Simulation summary

PET-MAD-S 1.6 (machine-learned potential) gives Al₅As₅In₂P₂ (space group R3m, No. 160) an elastic modulus C44 of 32.32 GPa, a Poisson's ratio νH in the Hill approximation of 0.269, a HV (empirical estimate) of 5.520 GPa, a longitudinal acoustic velocity (polycrystalline average) of 5.369 km s⁻¹, a vt (polycrystal) of 3.019 km s⁻¹ and a Debye temperature (elastic) of 348.2 K.

SCAN gives Pd an elastic modulus C44 of 64.89 GPa, a Poisson's ratio νH in the Hill approximation of 0.401, a longitudinal acoustic velocity (polycrystalline average) of 4.610 km s⁻¹, a vt (polycrystal) of 1.878 km s⁻¹ and a Debye temperature (elastic) of 258.0 K. Measurements on Pd (Fm-3m) find a C44 of 71.2 GPa (0 K, adiabatic), a Poisson's ratio of 0.39 (296 K, annealed), a longitudinal speed of sound of 4.68 km/s (polycrystal), a transverse speed of sound of 1900 m/s (fcc) and a Debye temperature of 283 K (fcc, 0 K, calorimetric).

LDA gives wurtzite GaSb an elastic modulus C44 of 27.29 GPa, a Poisson's ratio νH in the Hill approximation of 0.246, a HV (empirical estimate) of 5.146 GPa, a longitudinal acoustic velocity (polycrystalline average) of 4.203 km s⁻¹, a vt (polycrystal) of 2.439 km s⁻¹ and a Debye temperature (elastic) of 266.2 K. As measured, GaSb (F-43m) has a Poisson's ratio of 0.248 (isotropic average of measured elastic constants), a longitudinal speed of sound of 4.26 km/s (298 K) and a transverse speed of sound of 2.52 km/s. As measured, GaSb (zincblende, F-43m) has a Knoop hardness of 448 kgf/mm² (300 K) and a Debye temperature of 269 K (calorimetric, low-temperature limit).

r²SCAN+rVV10 gives CdS (space group P3221) (remark: doubtful: the cell is unstable against strain in DFT) an elastic modulus C44 of 43.23 GPa, a Poisson's ratio νH in the Hill approximation of 0.299, a longitudinal acoustic velocity (polycrystalline average) of 4.854 km s⁻¹, a vt (polycrystal) of 2.599 km s⁻¹ and a Debye temperature (elastic) of 317.9 K. As measured, CdS (P63mc) has a Poisson's ratio of 0.38, a longitudinal speed of sound of 4.5 km/s (300 K), a transverse speed of sound of 1.8 km/s (300 K) and a Debye temperature of 215 K (from elastic constants, low-temperature limit, T = 0).

rigid-ion Morse (force field) gives Mn2ZrTiO6 (space group R3) an elastic modulus C44 of 51.15 GPa, a Poisson's ratio νH in the Hill approximation of 0.294, a longitudinal acoustic velocity (polycrystalline average) of 6.888 km s⁻¹, a vt (polycrystal) of 3.720 km s⁻¹ and a Debye temperature (elastic) of 541.1 K.

PBE predicts that rock-salt CdTe (space group Fm-3m) has an elastic modulus C44 of 14.39 GPa, a Poisson's ratio νH in the Hill approximation of 0.326, a longitudinal acoustic velocity (polycrystalline average) of 3.212 km s⁻¹, a vt (polycrystal) of 1.632 km s⁻¹ and a Debye temperature (elastic) of 177.7 K. Experimentally, CdTe (zincblende, F-43m) has a Poisson's ratio of 0.41, a longitudinal speed of sound of 3.35 km/s, a transverse speed of sound of 1.7 km/s (300 K) and a Debye temperature of 160 K (calorimetric, low-temperature limit).

MACE-MPA-0+D3(BJ) (machine-learned potential) gives AgCuAl2Se4 (space group I-4) an elastic modulus C44 of 24.77 GPa, a Poisson's ratio νH in the Hill approximation of 0.370, a longitudinal acoustic velocity (polycrystalline average) of 4.255 km s⁻¹, a vt (polycrystal) of 1.931 km s⁻¹ and a Debye temperature (elastic) of 228.4 K.

RPBE+D3 predicts that t-Te has an elastic modulus C44 of 31.85 GPa, a Poisson's ratio νH in the Hill approximation of 0.205, a longitudinal acoustic velocity (polycrystalline average) of 2.684 km s⁻¹, a vt (polycrystal) of 1.636 km s⁻¹ and a Debye temperature (elastic) of 166.3 K. As measured, it has a C44 of 30.94 GPa (single crystal), a Poisson's ratio of 0.33 (hexagonal), a longitudinal speed of sound of 2610 m/s, a transverse speed of sound of 1.41 km/s (polycrystal, 98% dense, ultrasonic pulse-echo) and a Debye temperature of 153 K (low-temperature value).

PET-OMat-S (machine-learned potential) gives CGePb₂ (space group P3m1, No. 156) an elastic modulus C44 of 17.73 GPa, a Poisson's ratio νH in the Hill approximation of 0.360, a longitudinal acoustic velocity (polycrystalline average) of 2.832 km s⁻¹, a vt (polycrystal) of 1.323 km s⁻¹ and a Debye temperature (elastic) of 149.5 K.

SevenNet-0 (machine-learned potential) gives ordered K₀.₅Li₀.₅NbSe₂ (space group P3̄m1, No. 164) an elastic modulus C44 of 22.18 GPa, a Poisson's ratio νH in the Hill approximation of 0.312, a longitudinal acoustic velocity (polycrystalline average) of 4.309 km s⁻¹, a vt (polycrystal) of 2.251 km s⁻¹ and a Debye temperature (elastic) of 272.3 K.

r2SCAN predicts that Al₂RhRu (space group Fm3̄m, No. 225) has an elastic modulus C44 of 128.7 GPa, a Poisson's ratio νH in the Hill approximation of 0.250, a longitudinal acoustic velocity (polycrystalline average) of 6.979 km s⁻¹, a vt (polycrystal) of 4.030 km s⁻¹ and a Debye temperature (elastic) of 564.0 K.

PET-OMat-S (machine-learned potential) predicts that MgPtY (space group P6̄2m, No. 189) has an elastic modulus C44 of 37.31 GPa, a Poisson's ratio νH in the Hill approximation of 0.345, a longitudinal acoustic velocity (polycrystalline average) of 3.895 km s⁻¹, a vt (polycrystal) of 1.895 km s⁻¹ and a Debye temperature (elastic) of 228.2 K.

PET-OMat-S (machine-learned potential) predicts that AlFe₂Si (space group Fm3̄m, No. 225) has an elastic modulus C44 of 129.5 GPa, a Poisson's ratio νH in the Hill approximation of 0.267, a longitudinal acoustic velocity (polycrystalline average) of 7.530 km s⁻¹, a vt (polycrystal) of 4.243 km s⁻¹ and a Debye temperature (elastic) of 632.0 K.

PET-OMat-S (machine-learned potential) gives Ge₃Ni₆Si₃Ti (space group P6̄m2, No. 187) an elastic modulus C44 of 81.80 GPa, a Poisson's ratio νH in the Hill approximation of 0.297, a longitudinal acoustic velocity (polycrystalline average) of 6.007 km s⁻¹, a vt (polycrystal) of 3.225 km s⁻¹ and a Debye temperature (elastic) of 459.9 K.

PET-OMat-S (machine-learned potential) gives AgCl₆Cs₂Ga (space group P4/mmm, No. 123) an elastic modulus C44 of 8.33 GPa.

RPBE gives α-cristobalite GeO2 (space group P41212) an elastic modulus C44 of 39.12 GPa.

PET-OMat-S (machine-learned potential) gives In4Al3P3As4 (space group R3m) an elastic modulus C44 of 28.91 GPa.

GFN1-xTB (tight binding) gives B4SbAs2P (space group P-42m) an elastic modulus C44 of 136.4 GPa, a Poisson's ratio νH in the Hill approximation of 0.190, a HV (empirical estimate) of 17.25 GPa, a longitudinal acoustic velocity (polycrystalline average) of 7.519 km s⁻¹, a vt (polycrystal) of 4.651 km s⁻¹ and a Debye temperature (elastic) of 639.9 K.

PET-OMat-S (machine-learned potential) gives FeIrNi₂ (space group P3̄m1, No. 164) an elastic modulus C44 of 74.40 GPa, a Poisson's ratio νH in the Hill approximation of 0.318, a longitudinal acoustic velocity (polycrystalline average) of 5.190 km s⁻¹, a vt (polycrystal) of 2.684 km s⁻¹ and a Debye temperature (elastic) of 387.5 K.

PET-OMat-S (machine-learned potential) gives ZrSSe (space group R3m) an elastic modulus C44 of 20.74 GPa.

MACE-MPA-0 (machine-learned potential) predicts that CCrNZr (space group P4/mmm, No. 123) has an elastic modulus C44 of 126.9 GPa, a Poisson's ratio νH in the Hill approximation of 0.225, a longitudinal acoustic velocity (polycrystalline average) of 7.992 km s⁻¹, a vt (polycrystal) of 4.760 km s⁻¹ and a Debye temperature (elastic) of 712.7 K.

PET-OMat-S+D3(BJ) (machine-learned potential) gives ZnGaAlSe4 (space group I-4) an elastic modulus C44 of 39.02 GPa, a Poisson's ratio νH in the Hill approximation of 0.239, a longitudinal acoustic velocity (polycrystalline average) of 4.080 km s⁻¹, a vt (polycrystal) of 2.388 km s⁻¹ and a Debye temperature (elastic) of 274.6 K.

PBEsol gives Mo an elastic modulus C44 of 107.2 GPa, a melting temperature Tm of 2788 K, a Poisson's ratio νH in the Hill approximation of 0.305, a longitudinal acoustic velocity (polycrystalline average) of 6.582 km s⁻¹, a vt (polycrystal) of 3.489 km s⁻¹ and a Debye temperature (elastic) of 467.2 K. Measurements on Mo (Im-3m) find a C44 of 108 GPa (single crystal), a melting point of 2898 K (polycrystal, wire), a Poisson's ratio of 0.32 (bcc, 298 K), a longitudinal speed of sound of 6250 m/s (298 K), a transverse speed of sound of 3.35 km/s (polycrystal, 295 K) and a Debye temperature of 450 K (calorimetric, low-temperature limit).

PBE predicts that CoSiV (space group F4̄3m, No. 216) has an elastic modulus C44 of 112.9 GPa, a Poisson's ratio νH in the Hill approximation of 0.268, a longitudinal acoustic velocity (polycrystalline average) of 7.619 km s⁻¹, a vt (polycrystal) of 4.290 km s⁻¹ and a Debye temperature (elastic) of 600.4 K.

PET-OMat-S (machine-learned potential) predicts that MgO₃Os (space group R3̄, No. 148) has an elastic modulus C44 of 92.58 GPa, a Poisson's ratio νH in the Hill approximation of 0.341, a longitudinal acoustic velocity (polycrystalline average) of 5.656 km s⁻¹, a vt (polycrystal) of 2.776 km s⁻¹ and a Debye temperature (elastic) of 419.7 K.

PET-OMat-S (machine-learned potential) predicts that ordered BeIr₂Ga₀.₅Al₀.₅ (space group R3̄m, No. 166) has an elastic modulus C44 of 121.7 GPa, a Poisson's ratio νH in the Hill approximation of 0.296, a longitudinal acoustic velocity (polycrystalline average) of 5.135 km s⁻¹, a vt (polycrystal) of 2.763 km s⁻¹ and a Debye temperature (elastic) of 394.8 K.

PET-OMAD-S (machine-learned potential) gives B₂In₂PSb₃ (space group P3m1, No. 156) an elastic modulus C44 of 26.61 GPa.

PBE predicts that L21 AlCu₂Zr has an elastic modulus C44 of 62.76 GPa, a Poisson's ratio νH in the Hill approximation of 0.338, a longitudinal acoustic velocity (polycrystalline average) of 5.340 km s⁻¹, a vt (polycrystal) of 2.645 km s⁻¹ and a Debye temperature (elastic) of 356.2 K.

SevenNet-l3i5+D3(BJ) (machine-learned potential) gives HfSnSSe3 (space group P3m1) an elastic modulus C44 of 10.20 GPa and a Poisson's ratio νH in the Hill approximation of 0.280.

MACE-MPA-0 (machine-learned potential) predicts that ordered Sr₀.₅Ca₀.₅HfO₃ (space group P4/mmm, No. 123) has an elastic modulus C44 of 66.04 GPa.

SevenNet-0 (machine-learned potential) predicts that Al₂InO₆Sc (space group P3̄m1, No. 164) has an elastic modulus C44 of 111.6 GPa.

MACE-MPA-0 (machine-learned potential) predicts that Li2CSe3 (space group P63/mcm) (remark: doubtful: it relaxed to a cell whose proportions differ from the given one's by over 8%) has an elastic modulus C44 of 13.54 GPa, a Poisson's ratio νH in the Hill approximation of 0.293, a longitudinal acoustic velocity (polycrystalline average) of 3.679 km s⁻¹, a vt (polycrystal) of 1.990 km s⁻¹ and a Debye temperature (elastic) of 247.2 K.